GW (G0W0 from PBE) run on GaAl2Sb3 (P3m1), 4 GPa finished: calculated Eg = 1.34 eV
PBE run on Ta3SiC4 (P-43m), +1.5% shear strain between [001] and [110] finished: calculated Eg = 0.00 eV
HSEsol run on In6CrO12 (R-3) finished: calculated Eg = 1.76 eV
AM05 run on zinc-blende Si0.5Ge0.5 finished: calculated Eg = 0.51 eV; vs experimental value: Si0.5Ge0.5 (alloy, amorphous): optical gap 1.45 eV (film, hydrogenated a-Si,Ge:H, about 50 at.% Ge, glow discharge, Tauc plot)
PBEsol run on Hf2CN (R-3m), (0001) plane strained biaxially by +0.5% finished: calculated Eg = 0.00 eV
PBEsol run on Hf4CN3 (R-3m) finished: calculated Eg = 0.00 eV
PBE run on BaCaYAsO6 (F-43m) finished: calculated Eg = 3.41 eV
HSE06 run on GeSi3O8 (C2) finished: calculated Eg = 6.74 eV
PBE run on CoSnN2 (P3m1) finished: calculated Eg = 0.00 eV
LDA run on FeNiZnPb (P4mm) finished: calculated Eg = 0.00 eV
HSE06@PBE run on Sr2OBr2 (Cmmm) finished: calculated Eg = 4.63 eV
HSE06@PBE run on BiIn3Se3Te3, sheet finished: calculated Eg = 0.63 eV
r2SCAN run on Ba2TiSnO6 (P4/mmm), 10 GPa finished: calculated Eg = 2.38 eV
PBEsol+D3(BJ) run on Cs2PbGeI6 (P4/mmm), 6 GPa finished: calculated Eg = 0.00 eV
HSE06 run on aluminum trichloride (AlCl3) (R-3c) finished: calculated Eg = 4.36 eV
HSE06 run on ordered Rb0.5Li0.5Te (P63/mmc) finished: calculated Eg = 0.76 eV
LDA run on Ge2Bi2Te5 (Cm) finished: calculated Eg = 0.15 eV
r²SCAN+rVV10 run on SnSSe (Cm), uniaxial [010] strain of +1% finished: calculated Eg = 0.91 eV; vs experimental value: SnSSe (alloy, P-3m1): band gap 1.59 eV (nanostructure, diffuse reflectance)
HSE06 run on tin(IV) sulfide (SnS2), sheet, fixed WS2 cell finished: calculated Eg = 0.00 eV
PBEsol run on ErZnPb (F-43m), (001) plane strained biaxially by -3% (remark: not the ground state) finished: calculated Eg = 0.00 eV
PBE run on ordered ZnS0.5Se0.5 (R3m), uniaxial [0001] strain of +0.8% finished: calculated Eg = 1.50 eV
PBE+SOC run on TlF (Fm-3m) finished: calculated Eg = 1.85 eV
rSCAN run on ordered Ga0.5Sc0.5N (P3m1) finished: calculated Eg = 2.88 eV
PBE run on Zn2HfSiO6 (R3) finished: calculated Eg = 3.28 eV
HSE06@PBE run on ordered LiTa0.5Nb0.5O3 (R-3) finished: calculated Eg = 4.83 eV
PW91 run on ordered Sn0.5Si0.5O2 (C2), uniaxial [010] strain of +1.6% finished: calculated Eg = 3.04 eV
LDA run on ScPbAsBr2 (P-6m2), fixed ScPbPBr2 cell finished: calculated Eg = 0.82 eV
PBE run on LiGaI4, sheet finished: calculated Eg = 0.77 eV
rVV10 run on 3R-MoSSe (R3m) finished: calculated Eg = 0.75 eV; vs experimental value: MoSSe (P3m1): optical gap 1.68 eV (film, 1 layer, photoluminescence)
vdW-DF-cx run on AuGaCl4 (C2/m), 3 GPa finished: calculated Eg = 2.17 eV
GW (G0W0 from PBEsol) run on cubic lanthanum aluminum oxide finished: calculated Eg = 4.87 eV; vs experimental value: LaAlO3 (amorphous): band gap 5.6 eV
PBE run on ordered In0.5Ga0.5AlO3 (R3), (0001) plane strained biaxially by +1.6%, remaining dimensions unchanged finished: calculated Eg = 2.62 eV